Calculated properties

InRuAs (P-62m), on the lattice of MgRuAs
functional: HSE06
density of states within about 0.2 eV of the Fermi level: 0.366 states/eV per atom

L10 CoPt (P4/mmm, No. 123), under uniaxial strain of +2.4% in the [110] direction, other dimensions fixed
functional: r2SCAN+SOC
density of states within about 0.2 eV of the Fermi level: 0.839 states/eV per atom
largest spin moment on one atom: 2.176 μB
largest orbital moment on one atom, in size: 0.071 μB
expt.: CoPt (P4/mmm): ordered moment = 1.7 μB (for Co, on a powder)

Al2 Cu1 Mo1 (P4/mmm, No. 123)
functional: WC
density of states within about 0.2 eV of the Fermi level: 0.590 states/eV per atom
mean Fermi velocity: 3.451 10⁵ m/s
spin polarisation near the Fermi level: 8.10 %
largest spin moment on one atom: 0.288 μB

Hf4 Pd1 Rh1 (P4/mmm, No. 123)
functional: r2SCAN
density of states within about 0.2 eV of the Fermi level: 0.696 states/eV per atom
Drude plasma energy (mean over directions): 4.374 eV
Drude plasma energy (in the basal plane): 4.686 eV
Drude plasma energy (along c): 3.672 eV
resistivity times mean free path, ρλ (mean over directions): 11.90 10⁻¹⁶ Ω m²
resistivity times mean free path, ρλ (in the basal plane): 10.99 10⁻¹⁶ Ω m²

2H-NbSe2, (0001) biaxial strain, ε = +1.5%
functional: r2SCAN+D3(BJ)
density of states within about 0.2 eV of the Fermi level: 0.973 states/eV per atom
energy relative to the unstrained cell: 6.283 meV/atom
mean in-plane stress, positive in tension: 2.792 GPa

Ca1 Cu1 Mg1 (P4/nmm, No. 129)
functional: AM05
density of states within about 0.2 eV of the Fermi level: 0.587 states/eV per atom

Pd (Fm-3m), -0.8% biaxial strain in the (110) plane
functional: LAK
density of states within about 0.2 eV of the Fermi level: 2.314 states/eV per atom
mean Fermi velocity: 2.610 10⁵ m/s
Drude plasma energy (mean over directions): 6.586 eV
resistivity times mean free path, ρλ (mean over directions): 5.235 10⁻¹⁶ Ω m²
energy relative to the unstrained cell: 0.890 meV/atom
mean in-plane stress, positive in tension: -1.208 GPa
expt.: unstrained Pd (Fm-3m): plasma energy = 6.5 eV (crystalline, Drude range up to 0.16 eV, damping 0.16 eV, optical)

C1 Hf3 N3 Ru1 (Pm-3m, No. 221)
functional: LDA
density of states within about 0.2 eV of the Fermi level: 0.433 states/eV per atom

As1 B4 N2 P1 (P3m1, No. 156)
functional: LDA
density of states within about 0.2 eV of the Fermi level: 0.085 states/eV per atom

In7 Zn2 (P-31m, No. 162), in the In7Pb2 lattice
functional: PBEsol
remark: doubtful
density of states within about 0.2 eV of the Fermi level: 0.561 states/eV per atom

Ca1 Cu1 La1 Zn1 (P3m1, No. 156)
functional: r2SCAN
density of states within about 0.2 eV of the Fermi level: 0.737 states/eV per atom
Drude plasma energy (mean over directions): 2.267 eV
Drude plasma energy (along c): 2.933 eV
resistivity times mean free path, ρλ (mean over directions): 39.38 10⁻¹⁶ Ω m²
resistivity times mean free path, ρλ (in the basal plane): 47.74 10⁻¹⁶ Ω m²
resistivity times mean free path, ρλ (along c): 29.17 10⁻¹⁶ Ω m²

C1 Si3 (P-6m2, No. 187), (0001) biaxial strain, ε = +2.25%
functional: sX-LDA
density of states within about 0.2 eV of the Fermi level: 0.101 states/eV per atom

O1 Pt1 Ti2 Zr1 (I4/mcm, No. 140)
functional: HSE06
density of states within about 0.2 eV of the Fermi level: 0.536 states/eV per atom

Fe2 La1 Si1 (R-3m, No. 166)
functional: rSCAN
density of states within about 0.2 eV of the Fermi level: 0.733 states/eV per atom
mean Fermi velocity: 3.647 10⁵ m/s
spin polarisation near the Fermi level: -12.31 %
largest spin moment on one atom: 2.123 μB

Pd1 Sn2 (Pnnm, No. 58)
functional: HSE06
density of states within about 0.2 eV of the Fermi level: 0.327 states/eV per atom

Al1 In6 Zr1 (P4/mmm, No. 123)
functional: MGGAC
density of states within about 0.2 eV of the Fermi level: 0.381 states/eV per atom

Ba1 Cu1 Sn1 (P-6m2, No. 187), in the BaAuSn lattice
functional: HSE06
density of states within about 0.2 eV of the Fermi level: 0.418 states/eV per atom
mean Fermi velocity: 5.418 10⁵ m/s

In1 Pd3 (Pm-3m, No. 221), (111) biaxial strain, ε = -0.75%
functional: r2SCAN+SOC
density of states within about 0.2 eV of the Fermi level: 0.714 states/eV per atom
mean Fermi velocity: 3.878 10⁵ m/s
energy relative to the unstrained cell: 1.554 meV/atom
mean in-plane stress, positive in tension: -2.091 GPa

Ga1 Ir1 Ru1 V1 (F-43m, No. 216), at 4.5 gigapascals
functional: LDA
density of states within about 0.2 eV of the Fermi level: 1.112 states/eV per atom
mean Fermi velocity: 1.748 10⁵ m/s
spin polarisation near the Fermi level: 56.20 %
largest spin moment on one atom: 0.665 μB

GdMnCo4 (F-43m)
functional: HSE06
remark: not the ground state
density of states within about 0.2 eV of the Fermi level: 0.382 states/eV per atom
spin polarisation near the Fermi level: 14.97 %
largest spin moment on one atom: 6.732 μB

NiSe2 (P-3m1), -1.2% biaxial strain in the (0001) plane
functional: r2SCAN+D3(BJ)
density of states within about 0.2 eV of the Fermi level: 0.431 states/eV per atom
mean Fermi velocity: 4.972 10⁵ m/s
energy relative to the unstrained cell: 3.220 meV/atom
mean in-plane stress, positive in tension: -2.437 GPa

Ni2 Si2 Sr1 (I4/mmm, No. 139), (001) biaxial strain, ε = -3.6%
functional: PBEsol
density of states within about 0.2 eV of the Fermi level: 0.600 states/eV per atom
energy relative to the unstrained cell: 23.34 meV/atom
mean in-plane stress, positive in tension: -6.106 GPa

Au1 Pd1 Sc2 (P4/mmm, No. 123)
functional: vdW-DF-cx
density of states within about 0.2 eV of the Fermi level: 0.804 states/eV per atom
mean Fermi velocity: 4.873 10⁵ m/s

F6 Nb1 Zn1 (P312, No. 149)
functional: PBEsol
density of states within about 0.2 eV of the Fermi level: 1.523 states/eV per atom
shear modulus (Hill average): 22.51 GPa
Young's modulus (Hill average): 58.36 GPa
elastic constant C11: 61.49 GPa
elastic constant C12: 31.52 GPa
elastic constant C13: 39.56 GPa

La1 Mg6 Sc1 (P4/mmm, No. 123)
functional: r2SCAN
density of states within about 0.2 eV of the Fermi level: 0.525 states/eV per atom

NbW3 (P42/mmc)
functional: HSEsol+SOC
density of states within about 0.2 eV of the Fermi level: 0.476 states/eV per atom

Co1 Fe7 N2 (I4/mmm, No. 139)
functional: PBEsol
remark: doubtful: two programs disagree under PBEsol
density of states within about 0.2 eV of the Fermi level: 0.958 states/eV per atom

Ni1 Pt1 Ru1 Ta1 (Pmmm, No. 47)
functional: HSE06
density of states within about 0.2 eV of the Fermi level: 0.580 states/eV per atom
mean Fermi velocity: 3.685 10⁵ m/s

Si1 Ti1 W1 (Pmmn, No. 59), in the WMoSi lattice
functional: SCAN
density of states within about 0.2 eV of the Fermi level: 0.498 states/eV per atom

As1 Si1 Te2 Zr2 (P-4m2, No. 115), in the Zr2GeAsTe2 lattice
functional: HSE06+D3(BJ)
density of states within about 0.2 eV of the Fermi level: 0.222 states/eV per atom

Cl6 Cr1 Mg1 (R-3, No. 148)
functional: PBEsol
density of states within about 0.2 eV of the Fermi level: 0.524 states/eV per atom
spin polarisation near the Fermi level: 99.92 %
shear modulus (Hill average): 21.70 GPa
Young's modulus (Hill average): 53.45 GPa
elastic constant C11: 57.11 GPa
elastic constant C12: 13.77 GPa

C4 V3 Zr1 (Pm-3m, No. 221)
functional: WC
density of states within about 0.2 eV of the Fermi level: 0.562 states/eV per atom
shear modulus (Hill average): 193.4 GPa
Young's modulus (Hill average): 472.1 GPa
elastic constant C11: 590.4 GPa
elastic constant C12: 126.7 GPa
elastic constant C44: 171.3 GPa